{"formula": "Hg₂GeSe₄", "sg": "Ama2, #40", "xc": "r2SCAN meta-GGA", "remark": "doubtful: it includes the strain energy of another functional's geometry", "energy relative to the I-4 order [meV/atom]": 98.62}
{"formula": "Rh5Ga2As", "sg": "Pbam", "xc": "DFT (PBE)", "density of states within about 0.4 eV of the Fermi level [states/eV per atom]": 0.541}
{"formula": "Ta₂Cr₃NbC₆", "sg": "Pmmm, #47", "case": "uniaxially strained by +0.75% along [010]", "xc": "DFT (PBEsol)", "remark": "doubtful", "density of states within about 0.4 eV of the Fermi level [states/eV per atom]": 0.532}
{"formula": "GaP (gallium(III) phosphide)", "sg": "R3̄m, #166", "xc": "DFT (PBEsol)", "volume [Å³ per atom]": 20.5, "experimental value": "GaP (F-43m): volume = 20.24 Å³/atom (diffraction)"}
{"formula": "Cr3Si", "sg": "Fm-3m", "case": "+3% biaxial strain in the (110) plane, other dimensions held", "xc": "MACE-MPA-0 (machine-learned potential)", "energy relative to the unstrained cell [meV/atom]": 25.54, "mean in-plane stress, positive in tension [GPa]": 10.85}
{"formula": "MnCoNi2", "sg": "Pmm2", "xc": "MEAM (force field)", "volume [Å³ per atom]": 11.3}
{"formula": "Ba₂ZrSnO₆", "sg": "P4/mmm, #123", "xc": "DFT (PBEsol)", "density [g/cm³]": 6.682, "mean distance to the nearest neighbour [Å]": 2.243, "lattice constant a [Å]": 4.175, "lattice constant c [Å]": 8.279, "mean distance from the Sn site to its 4 nearest neighbours [Å]": 2.069}
{"formula": "La₂ScTaO₇", "sg": "Cmmm, #65", "xc": "SevenNet-0+D3(BJ) (machine-learned potential)", "remark": "without LO-TO splitting", "highest zone-center phonon [cm⁻¹]": 735}
{"formula": "Sc₂In₃GaN₆", "sg": "Cm, #8", "xc": "DFT (PBEsol)", "theoretical smallest direct gap [eV]": 1.380}
{"formula": "TiRuNi₂Si₈", "sg": "P2/m, #10", "case": "under 4 GPa", "xc": "AM05", "theoretical band gap [eV]": 0.00}
{"formula": "KEuHfCrO₆", "sg": "F4̄3m, #216", "xc": "PET-OMat-S (machine-learned potential)", "lowest optical phonon at the zone centre (negative if imaginary) [cm⁻¹]": -146.2}
{"formula": "TiWN₂", "sg": "P6̄m2, #187", "case": "under 4 GPa", "xc": "r2SCAN meta-GGA", "remark": "without LO-TO splitting", "highest zone-center phonon [cm⁻¹]": 635}
{"formula": "Ta₂Ir", "sg": "I4/mcm, #140", "xc": "PET-OMat-S (machine-learned potential)", "volume [Å³ per atom]": 17.7}
{"formula": "Y₄Sc₂InGaN₈", "sg": "Cm, #8", "case": "(001) in-plane biaxial strain of -1.2%", "xc": "r2SCAN meta-GGA", "electron effective mass [electron masses]": 0.33}
{"formula": "MgAlCH", "sg": "P4/mmm, #123", "case": "uniaxially strained by +1.5% along [110]", "xc": "SevenNet-0 (machine-learned potential)", "lowest optical phonon at the zone centre (negative if imaginary) [cm⁻¹]": 175.8}
{"formula": "RuRh", "sg": "R-3m", "case": "-2.25% biaxial strain in the (11-20) plane", "xc": "revTPSS", "mean Fermi velocity [10⁵ m/s]": 6.250, "energy relative to the unstrained cell [meV/atom]": 32.39, "mean in-plane stress, positive in tension [GPa]": -17.22}